First-principles data

| formula | space group | case | experimental value | method | remark | result |
|---|---|---|---|---|---|---|
| KO6ScSn2 | #25 | +0.75% biaxial strain in the (010) plane | - | PET-OMat-S (machine-learned potential) | - | energy relative to the unstrained cell 0.953 meV/atom; mean in-plane stress, positive in tension 1.418 GPa |
| C2GeSn3 | #156 | at 4 GPa | - | r2SCAN+rVV10 | - | volume 19 Å³/atom |
| AlB2Mn2 MAB phase | - | - | ordered moment 0.71 μB (for Mn, 1.6 K, neutron powder diffraction) | r²SCAN | - | density of states within about 0.2 eV of the Fermi level 0.830 states/eV per atom; spin polarisation near the Fermi level -24.50 %; largest spin moment on one atom 2.026 μB |
| PtScTaZn | #99 | - | - | r²SCAN | - | energy of formation -0.5 eV/atom |
| β-N4Sn3 | - | - | N4Sn3 (γ, spinel, Fd-3m): band gap 1.55 eV | LAK | - | calculated smallest direct gap 0.621 eV |
| Al2LiNi | #225 | - | - | GGA-PBEsol | - | density 4.000 g/cm³; mean distance to the nearest neighbour 2.526 Å; lattice constant a 5.834 Å; mean distance from the Ni site to its 8 nearest neighbours 2.526 Å |
| BaZrGe2 | Pmn21 | +2% uniaxial strain along [010] | - | DFT-LDA | - | density of states within about 0.2 eV of the Fermi level 0.603 states/eV per atom; energy relative to the unstrained cell 2.542 meV/atom; uniaxial stress, positive in tension 1.808 GPa |
| Ge4O12TiZr | #5 | - | - | GGA-PBE | doubtful | shortest distance from Ge to its first shell of neighbours 1.762 Å |
| AlGaP2 | P-4m2 | -2.25% uniaxial strain along [110] | - | PET-OMAD-S (machine-learned potential) | - | volume 20 Å³/atom |
| Ga3InSb4 | #160 | - | - | r²SCAN | - | volume 30 Å³/atom |
| Li6PBi | P-6m2 | -1.5% biaxial strain in the (0001) plane | - | PBE0 | - | calculated smallest direct gap 2.307 eV |
| hexagonal diamond Si | #194 | +2.4% uniaxial strain along [0001] | unstrained Si (Fd-3m): volume 20.02 Å³/atom (diffraction) | GGA-PBEsol | - | volume 20 Å³/atom |
| CaHfO3 | #221 | on the lattice of CaTiO3 | - | r²SCAN | - | mean electron mass 0.45 m_e |
| BaCaP4Pd4 | #139 | - | - | DFT-LDA | - | density of states within about 0.2 eV of the Fermi level 0.335 states/eV per atom |
| O6Pb2TiZr | #25 | +2% biaxial strain in the (010) plane, other dimensions held | - | DFT-LDA | - | calculated band gap 2.2 eV |
| FeNi | #74 | - | FeNi (alloy, Fm-3m): ordered moment 2.6 μB (for Fe, neutron diffuse scattering) | DFT-LDA | - | density of states within about 0.4 eV of the Fermi level 1.183 states/eV per atom; spin polarisation near the Fermi level -21.58 %; largest spin moment on one atom 2.461 μB |
| AuIn4Pd7 | #187 | at 8 GPa | - | GGA-PBEsol | - | volume 16 Å³/atom |
| O7OsSr3Zr | #107 | - | - | GGA-PBEsol | - | density of states within about 0.4 eV of the Fermi level 0.278 states/eV per atom; spin polarisation near the Fermi level 0.10 % |
| KLiTa2O6 | R3 | -1.2% biaxial strain in the (0001) plane | - | GGA-PBE | - | calculated band gap 2.9 eV |
| CrB-type CaSi | #63 | -3% uniaxial strain along [010], other dimensions held | - | SevenNet-l3i5 (machine-learned potential) | - | energy relative to the unstrained cell 6.795 meV/atom; uniaxial stress, positive in tension -3.183 GPa |
| LaO3Y | #164 | - | - | rVV10 | - | hole mass (harmonic mean over directions) 8.568 m_e |
| BaO6SrTi2 | #225 | -3% uniaxial strain along [111] | - | GGA-PBEsol | - | lattice constant a 7.825 Å; density 5.782 g/cm³; mean distance to the nearest neighbour 2.111 Å; shortest distance from Ba to its first shell of neighbours 2.732 Å; longest distance from Ba to its first shell of neighbours 2.801 Å; mean transverse strain 0.724 % |
| Bi2Cl8Hg3S2 | #12 | - | band gap 3.26 eV (optical measurement) | DFT-LDA | - | calculated band gap 2.7 eV |
| Se2Si | #72 | - | - | HSE03 | - | calculated smallest direct gap 2.484 eV |
| Ge2SeTe | - | sheet | - | DFT-LDA | doubtful | mean electron mass 0.40 m_e |
| MgTl3 | #194 | -3% uniaxial strain along [11-20] | - | DFT-LDA | - | lattice constant c 5.403 Å; density 10.52 g/cm³; mean distance to the nearest neighbour 3.201 Å; shortest distance from Mg to its first shell of neighbours 3.203 Å; longest distance from Mg to its first shell of neighbours 3.328 Å; mean transverse strain 1.420 % |
| AsNiPt | #129 | - | - | LAK | - | volume 15 Å³/atom |
| Co3O6Te | #146 | - | - | PET-OMat-S (machine-learned potential) | not the ground state | shear modulus (Hill average) 55.53 GPa; Young's modulus (Hill average) 147.8 GPa; elastic constant C11 247.8 GPa; elastic constant C12 126.2 GPa; elastic constant C13 91.99 GPa; elastic constant C33 210.2 GPa |
| Ba2STe | #166 | +1.5% biaxial strain in the (0001) plane | - | PBEsol+D3 | - | calculated smallest direct gap 1.774 eV |
| N2TiZr | #187 | - | - | GGA-PBE | - | density of states within about 0.2 eV of the Fermi level 0.289 states/eV per atom; mean Fermi velocity 4.053 10⁵ m/s |
| BeV2Zn3 | #194 | - | - | GGA-PBE | - | net moment 0.0 μB/atom |
| CuNSr | #194 | - | - | vdW-DF2 | - | energy of formation -0.4 eV/atom |